monoclinic Gd2Si2O7 in #12 by r²SCANh -> volume 13.4 Å³ per atom; vs measured: Gd2Si2O7 (P-1): volume = 12.29 Å³/atom (diffraction)